Simulation summary

At the HSE level, BeAg₂SnTe₃Se in P1 shows a density of 5.798 g cm⁻³, a mean nearest-neighbour distance of 2.477 Å, a lattice parameter along the a axis of 6.228 Å, a unit-cell parameter b of 6.311 Å, a unit cell dimension c of 7.302 Å and an average distance from Se to the nearest atom of 2.229 Å.
At the r²SCAN level, TaTiGe₂Si₂ in C2 shows a density of 7.916 g cm⁻³, a mean nearest-neighbour distance of 2.575 Å, a lattice parameter along the a axis of 4.893 Å, a unit-cell parameter b of 8.485 Å, a unit cell dimension c of 4.981 Å and a conventional-cell β of 119.2 deg.
According to r²SCAN, Mg₂Zn₄Se₄STe in P1 has a density of 4.478 g cm⁻³, a mean nearest-neighbour distance of 2.445 Å, a lattice parameter along the a axis of 6.671 Å, a unit-cell parameter b of 7.089 Å, a unit cell dimension c of 7.104 Å and an average nearest-neighbor distance around S (CN = 4) of 2.401 Å.
At the GGA-PBEsol level, SrCo₂Ge₂ in I4/mmm shows a density of 6.896 g cm⁻³, a mean nearest-neighbour distance of 2.487 Å, a lattice parameter along the a axis of 3.972 Å, a unit cell dimension c of 10.71 Å and a ⟨d_NN⟩ (Sr site, 22-fold coordination) of 3.441 Å. As measured, it has a = 4.08, c = 10.65 Å.
At the GGA-PBEsol level, ordered Mg₀.₄Zn₀.₆ in R3̄m shows a density of 4.702 g cm⁻³, a mean nearest-neighbour distance of 2.759 Å, a lattice parameter along the a axis of 3.014 Å, a unit cell dimension c of 32.95 Å and a ⟨d_NN⟩ (Zn site, 12-fold coordination) of 2.895 Å.
At the r²SCAN level, PbGe₃Si₂N₈ in R3m shows a density of 6.909 g cm⁻³, a mean nearest-neighbour distance of 1.893 Å, a lattice parameter along the a axis of 5.875 Å, a unit cell dimension c of 14.31 Å and a ⟨d_NN⟩ (Pb site, 4-fold coordination) of 2.055 Å.
According to r²SCAN, Nb5Ta in C2/m has a density of 9.911 g cm⁻³, a mean nearest-neighbour distance of 2.849 Å, a lattice parameter along the a axis of 10.42 Å, a unit-cell parameter b of 3.306 Å, a unit cell dimension c of 6.607 Å and a conventional-cell β of 108.1 deg.
At the r²SCAN level, YAg₂Al in P6₃/mmc shows a density of 6.740 g cm⁻³, a mean nearest-neighbour distance of 2.809 Å, a lattice parameter along the a axis of 4.558 Å, a unit cell dimension c of 9.082 Å and a ⟨d_NN⟩ (Ag site, 11-fold coordination) of 2.953 Å.
According to GGA-PBEsol, Ba₄Zn in I4/mmm has a density of 4.335 g cm⁻³, a mean nearest-neighbour distance of 3.721 Å, a lattice parameter along the a axis of 4.126 Å, a unit cell dimension c of 27.67 Å and a mean distance between the Ba site and its first-shell neighbors of 4.164 Å.
At the r²SCAN level, anti-Ruddlesden-Popper Ca₄Sb₂O in I4/mmm shows a density of 3.874 g cm⁻³, a mean nearest-neighbour distance of 2.688 Å, a lattice parameter along the a axis of 4.697 Å, a unit cell dimension c of 16.31 Å and a ⟨d_NN⟩ (Sb site, 9-fold coordination) of 3.294 Å. In experiments on it, a = 4.677 Å.
According to r²SCAN, MgCdPb₂P₄ in I4̄ has a density of 5.235 g cm⁻³, a mean nearest-neighbour distance of 2.568 Å, a lattice parameter along the a axis of 5.992 Å, a unit cell dimension c of 11.93 Å and a ⟨d_NN⟩ (Pb site, 4-fold coordination) of 2.619 Å.
According to r²SCAN, Cs₂SbOF₅ in I4mm has a density of 4.216 g cm⁻³.
According to GGA-PBEsol, TiAl₂Si in I4/mmm has a density of 3.663 g cm⁻³, a mean nearest-neighbour distance of 2.624 Å, a lattice parameter along the a axis of 3.711 Å, a unit cell dimension c of 8.551 Å and a ⟨d_NN⟩ (Ti site, 12-fold coordination) of 2.762 Å.
According to r2SCAN+D3(BJ), InAlO₃ in C2/m has a density of 5.511 g cm⁻³, a mean nearest-neighbour distance of 1.841 Å, a lattice parameter along the a axis of 12.14 Å, a unit-cell parameter b of 3.143 Å, a unit cell dimension c of 6.091 Å and a conventional-cell β of 100.2 deg.
At the HSE level, Pb2LaNbO6 in I4/m shows a density of 8.073 g cm⁻³, a mean nearest-neighbour distance of 2.151 Å, a lattice parameter along the a axis of 5.942 Å, a unit cell dimension c of 8.649 Å and a ⟨d_NN⟩ (Pb site, 8-fold coordination) of 2.804 Å.
At the r²SCAN level, BaCaHg₂Al₂ in P3̄m1 shows a density of 6.504 g cm⁻³, a mean nearest-neighbour distance of 2.987 Å, a lattice parameter along the a axis of 4.777 Å, a unit cell dimension c of 8.173 Å and a ⟨d_NN⟩ (Ca site, 12-fold coordination) of 3.193 Å.
According to r²SCAN, SrSe (strontium monoselenide) in P6₃/mmc has a density of 4.417 g cm⁻³, a mean nearest-neighbour distance of 3.155 Å, a lattice parameter along the a axis of 4.356 Å, a unit cell dimension c of 7.623 Å and a ⟨d_NN⟩ (Se site, 6-fold coordination) of 3.155 Å. Experiment gives SrSe (phase not stated) a density of 4.54 g/cm³ (cubic).
At the HSE06+D3 level, Al₂TeSBr₂ in P1̄ shows a density of 3.295 g cm⁻³, a mean nearest-neighbour distance of 2.323 Å, a lattice parameter along the a axis of 8.075 Å, a unit-cell parameter b of 7.798 Å, a unit cell dimension c of 7.719 Å and an average nearest-neighbor distance around Te (CN = 3) of 2.649 Å.
According to r²SCAN, Ge4SSe2Te in C2/m has a density of 5.571 g cm⁻³, a mean nearest-neighbour distance of 2.774 Å, a lattice parameter along the a axis of 13.32 Å, a unit-cell parameter b of 4.002 Å, a unit cell dimension c of 6.891 Å and a conventional-cell β of 99.45 deg.
According to r²SCAN, In₂PdClBr₃ in Amm2 has a density of 4.362 g cm⁻³, a mean nearest-neighbour distance of 2.654 Å, a lattice parameter along the a axis of 4.272 Å, a unit-cell parameter b of 10.23 Å, a unit cell dimension c of 10.64 Å and a ⟨d_NN⟩ (In site, 8-fold coordination) of 3.380 Å.
According to r²SCAN, HfTaTiSi₆ in P2 has a density of 7.189 g cm⁻³, a mean nearest-neighbour distance of 2.579 Å, a lattice parameter along the a axis of 4.791 Å, a unit-cell parameter b of 6.646 Å, a unit cell dimension c of 4.805 Å and a conventional-cell β of 119.6 deg.
At the r²SCAN level, Rh₂CuAl in P4/mmm shows a density of 9.520 g cm⁻³, a mean nearest-neighbour distance of 2.560 Å, a lattice parameter along the a axis of 4.176 Å, a unit cell dimension c of 2.964 Å and a ⟨d_NN⟩ (Cu site, 8-fold coordination) of 2.560 Å.
According to r²SCAN, Y2AuPd in Fm-3m has a density of 8.972 g cm⁻³, a mean nearest-neighbour distance of 3.070 Å, a lattice parameter along the a axis of 7.089 Å and a ⟨d_NN⟩ (Au site, 8-fold coordination) of 3.070 Å.
According to GGA-PBEsol, LaY₂InN in P4/mmm has a density of 6.386 g cm⁻³, a mean nearest-neighbour distance of 2.624 Å, a lattice parameter along the a axis of 4.808 Å, a unit cell dimension c of 5.012 Å, an average nearest-neighbor distance around La (CN = 2) of 2.506 Å and an average nearest-neighbor distance around Y (CN = 2) of 2.404 Å.